{"compound": "cubic titanium carbide", "space_group": "Fm-3m", "system": "Re incorporated on the Ti sublattice", "method": "PBEsol on r2SCAN geometries", "remark": "not checked against measurements", "Re impurity formation energy, referenced to bulk Re and bulk Ti [eV]": 1.73}
{"compound": "amorphous In-Ga mixed oxide with a molar In-to-Ga ratio of 2:1", "system": "O atom (neighbours Ga at 1.94 Å (which has 4 O), In at 2.17 Å (5 O), In at 2.18 Å (6 O), In at 2.24 Å (6 O)), quenched sample #5, defects: none, rearranged to lower energy, broadening: 1 eV, energy calibration: measured ZnO peak", "method": "r2SCAN with half a core hole", "remark": "not checked against measurements; a learned potential made the glass", "O K-edge XAS peak cross-section (1st of 3 peaks) [Mb]": 1.58, "O K-edge absorption cross section at the 2nd of 3 peaks [Mb]": 0.84, "σ_peak (O K-edge XAS, peak 3 of 3) [Mb]": 0.48}
{"compound": "amorphous SiOₓ with x = 1.75 (modelled as Si40O70)", "system": "reaction Si-Si + NH3 → Si-NH2 + H-Si of one molecule with one Si-Si bond, at one 2.35 Å bond picked as typical, with the attacked Si bonded to 3 O and 1 Si, and the leaving Si to 3 O and 1 Si at angles of 102°, 103° and 132° to the bond", "method": "transition-state theory on r2SCAN+rVV10", "remark": "not checked against measurements; the glass is a bond-switching model; other bonds change too; no tunnelling or back reaction", "log₁₀(k_0/s⁻¹) at 25 °C, with the zero-point term absorbed into the prefactor k_0": 14.0, "log10 of the reaction rate constant k in s⁻¹ at 400 °C, starting from the molecular precursor state beside the bond": -9.3, "log10 of the reaction rate per bond in s⁻¹ at 400 °C, in equilibrium with the gas at 1 bar": -12.5, "log₁₀(k_0/s⁻¹) at 400 °C, with the zero-point term absorbed into the prefactor k_0": 12.7, "log10 of the reaction rate constant k in s⁻¹ at 900 °C, starting from the molecular precursor state beside the bond": -0.3, "log10 of the reaction rate per bond in s⁻¹ at 900 °C, in equilibrium with the gas at 1 bar": -4.9}
{"compound": "Ni substituting for Mo at the coincidence interface of tetragonal MoSi2(110) with Ti-terminated TiN(111)", "system": "one solute atom per 0.71 nm², matched at 4:9 surface cells, rotated by 0.1°, TiN strained by 0.9% and 0.6%", "method": "DFT (r2SCAN)", "remark": "this method missed its lab check; an idealized interface, with no sites tried inside the TiN; the conductor would break within itself first", "change in ideal work of separation per segregant atom, Rice-Wang thermodynamic model, segregant on the MoSi₂ fracture surface (negative if embrittling) [eV]": -0.58, "change in work of separation per unit area, solute on the MoSi₂ fracture surface [J m⁻²]": -0.13}
{"compound": "amorphous Ga-Zn oxide (Ga:Zn = 1:1)", "system": "O atom (bonded to 2 Ga and 1 Zn at 1.84 to 1.91 Å), defect-free, quenched sample 3", "method": "LAK on r2SCAN geometries", "remark": "such values missed their lab check; a learned potential made the glass", "¹⁷O NMR quadrupolar coupling parameter C_Q [MHz]": 5.53}
{"compound": "cubic La2O3", "space_group": "Ia-3", "system": "interstitial Ar", "method": "hybrid DFT (HSE06)", "Ar–O nearest-neighbour bond length for charge 0 [Å]": 2.76, "Ar–O nearest-neighbour bond length for charge -1 [Å]": 2.74}
{"compound": "antipolar Pbca ZrO₂ co-doped with 6.25% Sc on the cation sublattice and 3.12% Cl on the anion sublattice", "system": "fully relaxed, single Zr₃₀Sc₂O₆₂Cl₂ SQS", "method": "r2SCAN+rVV10", "remark": "not checked against measurements", "shortest cell edge in the pseudocubic setting [Å]": 5.056, "second-longest pseudocubic lattice parameter [Å]": 5.109, "longest pseudocubic lattice constant [Å]": 5.286}
{"compound": "otherwise H-passivated 4H-SiC (11-20) surface", "system": "reaction GeH4(g) → GeH3* + H* (dissociative adsorption; GeH3 goes to the C atom and H to the Si atom) at two bonded surface atoms (bare Si and bare C), 1.07 nm² supercell", "method": "HSE06-D3(BJ)//r2SCAN+rVV10 with a ωB97M-V cluster correction", "remark": "r2SCAN+rVV10 missed its lab check on barriers", "activation energy from the adsorbed state [eV]": 0.28, "transition-state energy relative to the separated reactants [eV]": -0.16, "E_a (reverse) [eV]": 2.56, "effective barrier (largest climb from any state to a later one along the reaction path) [eV]": 0.28}
{"compound": "orthorhombic iridium monosilicide", "space_group": "Pnma", "system": "Ar bound to the Si vacancy, Ar coordinated by 6 Ir and 2 Si", "method": "DFT (r2SCAN)", "q_Bader(Ar) [e]": -0.07, "V_Bader(Ar) [Å3]": 14.6}
{"compound": "dissociation of adsorbed NH₃ into adsorbed NH₂ and H on AlCl-precovered Al/Co-terminated CoAl(110) (6.6 AlCl/nm²)", "system": "surface cell area 0.91 nm²", "method": "rev-vdW-DF2", "transition-state N–H bond length for the bond being broken [Å]": 1.38, "TS imaginary mode frequency with a frozen slab (absolute value) [cm^-1]": 1069, "net Bader charge of the adsorbate at the transition state [e]": -0.35, "ΔZPE‡ (forward) [eV]": -0.17}
{"compound": "GeSe in non-crystalline form", "system": "reaction Ge-Ge + HCl → Ge-Cl + H-Ge of one molecule with one Ge-Ge bond, low-product site with a 2.59 Å Ge–Ge bond, target Ge bound to 2 Se and 1 Ge, leaving Ge bound to 3 Se and 1 Ge inclined at 107°, 116° and 122° to the bond", "method": "r2SCAN+rVV10", "remark": "a learned potential made the glass; the molecule splits at another bond first", "zero-point energy correction to the reaction energy (relative to the free gas and the empty glass) [eV]": 0.05}
{"compound": "hexagonal ruthenium", "space_group": "P6₃/mmc", "system": "(0001) cleavage through a layer of substitutional Mo on Ru sites, 3.95 Mo atoms/nm² (1 per 4 primitive surface cells), charge-neutral supercell, cleaved between atomic layers 2.13 Å apart", "method": "PBEsol on rescaled r2SCAN geometries", "remark": "not checked against measurements", "Griffith work of fracture after relaxation (both fracture surfaces together) [J m⁻²]": 6.14}
{"compound": "hydroxylated (-111)-oriented monoclinic HfO₂ surface with 2.3 × 10¹⁴ terminal and 2.3 × 10¹⁴ bridging OH per cm²", "system": "gain peak (mostly the antisymmetric C-H stretch of CH3 bonded to C; the higher in wavenumber of 2 such) in the infrared difference spectrum (after less before, reacting groups only, field normal to the surface, 20 cm-1 line width) of the step O-H* + AlEt3 → O-AlEt2* + C2H6, cell area 1.3 nm²", "method": "r2SCAN+rVV10", "remark": "such values missed their lab check in r2SCAN+rVV10; the product may have lower forms", "harmonic frequency ω [cm^-1]": 3073}
{"compound": "tetragonal silica", "space_group": "P4₁2₁2", "system": "α-cristobalite structure", "method": "DFT (r2SCAN)", "remark": "on a k-mesh that may miss the band edges", "calculated band gap energy E_g [eV]": 6.36, "expt.": "SiO2 (P3221): optical gap = 8.5 eV (the onset of absorption, not the exciton's peak, at 80 K, by optical absorption, on a single crystal)"}
{"compound": "cubic InAl₃P₄", "space_group": "P-43m", "system": "Bi incorporated on the In sublattice, chemically ordered alloy", "method": "hybrid DFT (HSE06)", "zero-phonon line for hole capture in charge state 0 [eV]": 1.25, "relaxation energy for hole capture in charge state 0 [eV]": 0.16, "avg. phonon energy (h⁺ capture at q = 0) [meV]": 43, "lower-bound Huang-Rhys factor for capture of a hole by the defect with charge 0": 3.8, "classical barrier for nonradiative hole capture in charge state 0 [eV]": 1.82, "emission maximum assuming radiative hole capture by a center of charge 0 [eV]": 1.09}
{"compound": "SiH₂I on Si-terminated tetragonal WSi₂(112) with 14.5 preadsorbed F atoms per nm²", "system": "surface cell area 1.24 nm²", "method": "optB88-vdW//rev-vdW-DF2", "remark": "the same calculation in rev-vdW-DF2 missed its lab check on clean surfaces; the surface itself rearranges; the layer rearranges into a lower form than its reference; an adsorbed state may be short-lived; the layer has a lower arrangement that the search missed; may include a further rebuilding of the surface", "ΔΔE_ads vs. clean surface (positive = weaker binding) [eV]": 1.08}
{"compound": "GaAlAs2 (P-4m2) with Zn on 12.5% of the Al sites (1.4×10²¹ cm⁻³)", "system": "ordered alloy, periodic array of neutral dopants, at the undoped r2SCAN lattice, no spin-orbit coupling", "method": "TASK on r2SCAN geometries", "remark": "the same calculation in HSE06 missed its lab check", "calculated shift in bandgap energy from the undoped to the doped crystal (host-like band edges) [eV]": -0.092}
{"compound": "vapor-phase abstraction reaction of Nb(CH₃)₃Cl₂ with oxygen atoms producing Nb(CH₂)(CH₃)₂Cl₂ and OH", "method": "PBE0-D3(BJ)//ωB97X-D3(BJ)", "remark": "the same calculation in ωB97M-V missed its lab check on activation energies", "activation enthalpy ΔH‡ at 298 K for the triplet pathway from isolated reactants [kJ mol⁻¹]": -2.4}
{"compound": "beta-silicon nitride", "space_group": "P6₃/m", "system": "Tc incorporated on the Si sublattice, charge +2, spin 1/2, about Cs symmetry, nucleus: N with 2 Si at 1.78 to 1.81 Å and 1 Tc at 1.82 Å, 1.82 Å from the atom with the most spin, mean of 2 alike", "method": "DD-PBE0 on HSE06 geometries", "¹⁴N Fermi contact hyperfine constant [MHz]": -4.06, "dipolar hyperfine coupling T of ¹⁴N (A∥ = A_iso + 2T) [MHz]": 1.98, "¹⁴N quadrupole coupling constant e²qQ/h [MHz]": 0.85, "spin density integrated over the atom's Voronoi cell [electrons]": 0.005}
{"compound": "amorphous Si₂₈B₆P₄O₇₅ (BPSG, 3 B : 2 P : 14 Si)", "system": "reaction Si-O + CH3OH → Si-OCH3 + H-O of one molecule with one Si-O bond, in the product state after cleavage of one typical Si–O bond (length 1.61 Å, Si–O–Si angle 137°, Si center bound to 4 O, departing O to 2 Si)", "method": "r2SCAN+rVV10", "remark": "the glass is a bond-switching model", "Bader atomic charge Q of the attacked silicon centre [e]": 3.25, "net Bader charge on the departing O [e]": -1.45, "net Bader charge on the reacting molecule's O [e]": -1.39, "Bader charge on the transferred H atom [e]": 0.65}
{"compound": "am-In₂O₃", "system": "O atom (bonded to 5 In at 2.22 to 2.52 Å), no defects, quench #6", "method": "r2SCAN with semicore states", "remark": "such values missed their lab check; a learned potential made the glass", "¹⁷O NMR quadrupolar coupling parameter C_Q [MHz]": -2.82}
{"compound": "Hf₀.₅Zr₀.₅O₂ + 3.12 at.% Sr (cation basis), orthorhombic Pbca, antipolar, with 1.56% of O sites empty to balance the dopant charge", "system": "ε_xx = ε_yy = 0% referred to the polar phase's (111) plane, this phase's own lowest-energy orientation, one SQS realization, Zr₁₆Hf₁₅SrO₆₃", "method": "r2SCAN+rVV10", "remark": "not checked against measurements", "shortest cell edge in the pseudocubic setting [Å]": 5.033, "second-longest pseudocubic lattice parameter [Å]": 5.094, "longest pseudocubic lattice constant [Å]": 5.259}
{"compound": "Mg,Mo-codoped polar orthorhombic ZrO₂ (Pca2₁) with 3.12% Mg and 3.12% Mo on the cation sites", "system": "cell relaxed to zero stress, single Zr₃₀MgMoO₆₄ SQS, all units switched together via the tetragonal structure", "method": "HSE06 on r2SCAN+rVV10 geometries", "calculated energy gap (at the transition state) [eV]": 3.4}
{"compound": "anatase titanium dioxide", "space_group": "I4₁/amd", "system": "Mn incorporated on the Ti sublattice, charge +1, spin 2, about Cs symmetry, nucleus: O with 1 Mn at 1.84 Å and 2 Ti at 1.95 to 1.99 Å, 1.84 Å from the atom with the most spin", "method": "DD-PBE0 on HSE06 geometries", "remark": "a lower, rearranged state exists; a state with opposed spins is lower; the ground state is unsure", "¹⁷O hyperfine coupling (A_xx + A_yy + A_zz)/3 [MHz]": 1.41, "anisotropic part b of the ¹⁷O hyperfine interaction (A∥ = a_iso + 2b) [MHz]": 2.69, "nuclear quadrupole coupling constant of ¹⁷O [MHz]": -4.07, "spin density integrated over the atom's Voronoi cell [electrons]": 0.029}